Calculations on trigonal Be5 Mg1 S2 Te4 in P3m1 (-3% uniaxial deformation along [0001]) with r2SCAN yield a V/N of 21.0 Å³ per atom. With PBEsol, we obtain for KNaTe in P-62m a V/N of 33.2 Å³ per atom. In experiments on KNaTe (Pnma), the volume is 33.78 Å³/atom (diffraction). Calculations on Ge3Si in P-4m2 with PBEsol yield a V/N of 22.2 Å³ per atom. Calculations on tetragonal Ga1 Ir1 N1 Sr2 in P4/mmm with LDA yield a V/N of 21.0 Å³ per atom. Calculations on MoCu2Al in P2/m with r2SCAN yield a V/N of 13.6 Å³ per atom. Calculations on orthorhombic S8 Ta1 V2 W1 in Pmm2 (biaxially strained by +2.4% in the (010) plane) with r2SCAN+D3(BJ) yield a V/N of 18.9 Å³ per atom. Calculations on orthorhombic Ca1 Te3 in Aea2 with r2SCAN yield a V/N of 34.1 Å³ per atom. Calculations on trigonal S2 Se2 Sn1 Ti1 in P3m1 with r2SCAN+rVV10 yield a V/N of 23.0 Å³ per atom. Calculations on tetragonal ordered Na0.5Li0.5InTe2 in I-4 with PBEsol yield a V/N of 35.2 Å³ per atom. With vdW-DF2, we obtain for Lu4Te3S3 in Pm a V/N of 31.4 Å³ per atom. Calculations on Pb2GeSn in Pmm2 (at 4.5 GPa) with MACE-MPA-0 (machine-learned potential) (remark: doubtful: it relaxed to a cell whose proportions differ from the given one's by over 8%) yield a V/N of 32.2 Å³ per atom. With PBEsol, we obtain for tetragonal Ta1 V5 W2 in I4/mmm a V/N of 14.2 Å³ per atom. Calculations on rutile-type ZrO2 in P4_2/mnm with PET-OMAD-S (machine-learned potential) yield a V/N of 12.7 Å³ per atom. As measured, ZrO2 (P21/c) has a volume of 11.74 Å³/atom (diffraction). With PBEsol, we obtain for tetragonal Co1 Pd1 Ti4 in P4/mmm a V/N of 14.7 Å³ per atom. Calculations on tetragonal ordered In0.5Al0.5P in P-4m2 with PBEsol yield a V/N of 22.8 Å³ per atom. Calculations on rhombohedral Pb1 Se1 Te4 Zn4 in R3m with r2SCANh yield a V/N of 30.2 Å³ per atom. Calculations on MgCd3Se4 in Pmm2 with r2SCAN yield a V/N of 28.2 Å³ per atom. With r2SCAN, we obtain for rhombohedral As3 B7 P2 Sb2 in R3m (biaxially strained by +3.6% in the (11-20) plane) a V/N of 15.3 Å³ per atom. With r2SCAN+D3(BJ), we obtain for TiTe3 in P21/m (at 2 GPa) a V/N of 25.8 Å³ per atom. Calculations on Cu4S3O in I-42m with HSE06 yield a V/N of 16.0 Å³ per atom. With r2SCAN+SOC, we obtain for tetragonal Na2 P1 Rb1 S4 in I-42m a V/N of 25.9 Å³ per atom. With mBEEF, we obtain for orthorhombic Nb2 Pt3 in Immm a V/N of 15.5 Å³ per atom. With r2SCAN, we obtain for trigonal Al2 Ba2 Mo1 O9 Sr1 in P-3m1 a V/N of 12.0 Å³ per atom. Calculations on trigonal Ba1 Mg1 O8 S2 in P-3m1 with PBEsol yield a V/N of 14.0 Å³ per atom. With PBEsol, we obtain for tetragonal Mg2 N2 O1 S1 Sc2 in I4/mmm a V/N of 12.2 Å³ per atom. Calculations on Bi2In2S3O3 in P1 with r2SCAN yield a V/N of 20.7 Å³ per atom. With PBEsol, we obtain for ZnCdSi2Ge2O10 in C2 a V/N of 10.8 Å³ per atom. Calculations on ScSi2 in Cmcm with r2SCAN+SOC yield a V/N of 16.8 Å³ per atom. When ScSi2 (P6/mmm) is measured, the volume is 15.02 Å³/atom (diffraction). With r2SCAN+SOC, we obtain for Ba2ZrNbO6 in Fm-3m (at 2 GPa) a V/N of 14.1 Å³ per atom. With rVV10, we obtain for Mo2SSe2Te in R3m (+1.2% biaxial strain in the (0001) plane) a V/N of 22.0 Å³ per atom. With PBEsol, we obtain for trigonal C1 Ge3 Si2 in P3m1 (biaxially strained by +1.6% in the (11-20) plane) a V/N of 18.5 Å³ per atom. Calculations on orthorhombic Ba2 Sr1 Y1 in Pmmm with r2SCAN yield a V/N of 50.2 Å³ per atom.